crystal, symmetry, measured, method, remark, ω_max(Γ) [cm⁻¹]
NaRbSiO₃, "Pna2₁, #33", -, r2SCAN, without LO-TO splitting, 1065
KLi2AlF6, Imm2, -, r2SCAN+rVV10, without LO-TO splitting, 631
lithium protactinium phosphide LiPaP₂, "P2₁/c, #14", -, r2SCAN+rVV10, without LO-TO splitting, 500
KSb₅S₈, "Pc, #7", -, r2SCAN+rVV10, without LO-TO splitting, 348
Ac₂O₂CN₂, "P3̄m1, #164", -, r2SCAN+rVV10, without LO-TO splitting, 2087
BaN₆, "P2₁/m, #11", -, HSE06, without LO-TO splitting, 2254
Cs2LiYBr6, Fm-3m, -, r2SCAN+rVV10, without LO-TO splitting, 228
barium lead chloride BaPbCl₄, "P2₁/m, #11", -, r2SCAN+rVV10, without LO-TO splitting, 215
MgN₆, "P3̄m1, #164", -, r2SCAN+rVV10, without LO-TO splitting, 2288
Na₂AgBi intermetallic, "Cmcm, #63", -, r2SCAN+rVV10, without LO-TO splitting, 188
LaBO₃, "R3m, #160", -, r2SCAN, without LO-TO splitting, 1278
RbHgF3, P63/mmc, -, r2SCAN, without LO-TO splitting, 524
cotunnite (PbCl2), Pnma, -, r2SCAN+rVV10, without LO-TO splitting, 226
zinc-blende ZnTe, -, "highest zone-centre phonon 177 cm⁻¹ (zinc blende, single crystal, 300 K, off-resonance Raman)", r2SCAN+rVV10, without LO-TO splitting, 181
potassium lithium zinc selenide KLiZnSe₂, "I4̄m2, #119", -, r2SCAN, without LO-TO splitting, 383
gamma-CuI, "F4̄3m, #216", "highest zone-centre phonon 133 cm⁻¹ (single crystal, 80 K, Raman)", r2SCAN+rVV10, without LO-TO splitting, 138
HgTl₂GeSe₄, "I4̄2m, #121", -, r2SCAN+rVV10, without LO-TO splitting, 268
barium bismuth gold oxide BaBiAuO₂, "Cmcm, #63", -, r2SCAN, without LO-TO splitting, 527
zinc vanadium molybdenum oxide ZnV₂MoO₉, "P4/n, #85", -, r2SCAN, without LO-TO splitting, 1045
monoclinic AlNbO4, C2/m, -, PBEsol, without LO-TO splitting, 920
calcium tantalum oxide CaTa₂O₆, "P3̄1m, #162", -, r2SCAN, without LO-TO splitting, 760
LiGe₂N₃, "Cmc2₁, #36", -, r2SCAN, without LO-TO splitting, 880
Cs2PbBi2Te5, R3m, -, r2SCAN+rVV10, without LO-TO splitting, 139
rubidium tantalum molybdenum oxide RbTaMoO₆, "C2, #5", -, r2SCAN, without LO-TO splitting, 961